Simulation summary

Zr₂NbB₆ in P6/mmm | MS1 | formation energy: -0.89 eV/atom
ScAgZnSn in Pmmm | PET-OMat-S (machine-learned potential) | lowest optical phonon at the zone centre (negative if imaginary): 73.27 cm⁻¹
Cs2KYCl6 in Fm-3m, on the lattice of Cs2KScCl6 | r²SCAN (remark: without LO-TO splitting) | highest zone-center phonon: 311 cm-1
ordered AlP₀.₅As₀.₅ in P-4m2, under 4 GPa | MS0 | volume: 20.9 Å³/atom
Ba₂SrSiO₅ in I4/mcm | r²SCAN+D3(BJ) | highest zone-centre vibration of the computed cell: 909.5 cm⁻¹
Mo4Ni3 in P6/mmm | r²SCAN | formation energy: 0.05 eV/atom
TiMoGe₂Si₂ in Amm2, uniaxial strain ∥ [001]: +1% | GGA-PBEsol | volume: 14.4 Å³/atom
cubic perovskite SnHfO₃ | r²SCAN | mean electronic relative permittivity: 6.855 | long-wavelength refractive index (mean over directions): 2.618 | birefringence (extraordinary less ordinary index): 0.000
orthorhombic CsSnBr₃ in Pnma | HSE | volume: 38.5 Å³/atom
chalcopyrite MgSiAs₂, under 0.5 GPa | GGA-PBEsol (remark: without LO-TO splitting) | highest zone-center phonon: 393 cm-1
β-CuAlO₂ | DD-r²SCANH | calculated smallest direct gap: 2.628 eV
CdSe in R3m, -3% uniaxial strain along [1-100], other dimensions held | Stillinger-Weber (force field) | energy relative to the unstrained cell: 7.849 meV/atom | uniaxial stress, positive in tension: -3.070 GPa
NbW₃O₈ in R3m | HSE06+D3(BJ) (remark: doubtful: it includes the strain energy of another functional's geometry) | formation energy: -1.95 eV/atom
K₂SnMg₂Te₄ in C2/m | MS1 | volume: 35.4 Å³/atom
ordered CuGaSe₁.₅Te₀.₅ in C2, +2.4% [100]/[010] shear strain | SCAN | calculated band gap: 0.40 eV
GaSi₅ in P-6m2 | r²SCAN | density: 4.014 g/cm³ | mean distance to the nearest neighbour: 2.693 Å | lattice constant a: 2.704 Å | lattice constant c: 13.73 Å | mean distance from the Si site to its 12 nearest neighbours: 2.722 Å
Ag₂ZnIn in Fmmm | GGA-PBEsol | density of states within about 0.4 eV of the Fermi level: 0.282 states/eV per atom
ilmenite-type LiNbO3 in R-3 | r²SCAN+D3(BJ) | volume: 10.9 Å³/atom [measured: volume 11.26 Å³/atom (diffraction)]
HRhS2 in Pmn21, -1% biaxial strain in the (010) plane | DD-RSH-CAM | calculated smallest direct gap: 1.784 eV
Cu₂TeI₂Br₄ in P-1 | rVV10 | bulk modulus: 19 GPa
Rb₃NbSeTe₃ in R3m | evGW0@r²SCAN | calculated band gap: 2.91 eV
epsilon-Au₃In, under 3 GPa | r²SCAN | density: 16.28 g/cm³ | change in volume: -2.221 %
AuGaS₂ in I-42d | r²SCAN | electron effective mass: 0.08 m_e
ordered Sr₃Si₀.₅Ge₀.₅O in Imm2, under 1.5 GPa | r²SCAN | longest distance from Ge to its first shell of neighbours: 3.945 Å | change in volume: -2.755 %
HfSnO₄ in Cmmm, -2.25% equibiaxial strain in (100) | BEEF-vdW | energy relative to the unstrained cell: 21.81 meV/atom | mean in-plane stress, positive in tension: -12.43 GPa
ordered Cd₀.₆Zn₀.₄Se₀.₄Te₀.₆ in Imm2, +1% equibiaxial strain in (010) | Stillinger-Weber (force field) (remark: without LO-TO splitting) | highest zone-center phonon: 302 cm-1
BaCuSn₃ in I4mm, -1% equibiaxial strain in (100) | DFT-LDA | density of states within about 0.2 eV of the Fermi level: 0.291 states/eV per atom
Zr₃In₂Si in P4/mmm, using the Zr₃In₂Al cell parameters | GGA-PBEsol | density of states within about 0.2 eV of the Fermi level: 0.611 states/eV per atom | Drude plasma energy (mean over directions): 4.229 eV | Drude plasma energy (in the basal plane): 4.967 eV | Drude plasma energy (along c): 2.075 eV | resistivity times mean free path, ρλ (mean over directions): 15.25 10⁻¹⁶ Ω m² | resistivity times mean free path, ρλ (in the basal plane): 11.22 10⁻¹⁶ Ω m²
SrSnS₂ in P2₁/m | PET-OMAD-S (machine-learned potential) | formation energy: -1.32 eV/atom
L12 TiPt₃ in Pm-3m, +2% strain along [111], no Poisson relaxation | PET-OMat-S (machine-learned potential) | lowest optical phonon at the zone centre (negative if imaginary): 89.84 cm⁻¹
CaOs2As2 in I4/mmm | DFT-LDA (remark: doubtful: it includes the strain energy of another functional's geometry) | formation energy: -0.29 eV/atom
cubic CsCaBr₃, uniaxial strain ∥ [001]: +0.5% | AM05 | calculated smallest direct gap: 4.719 eV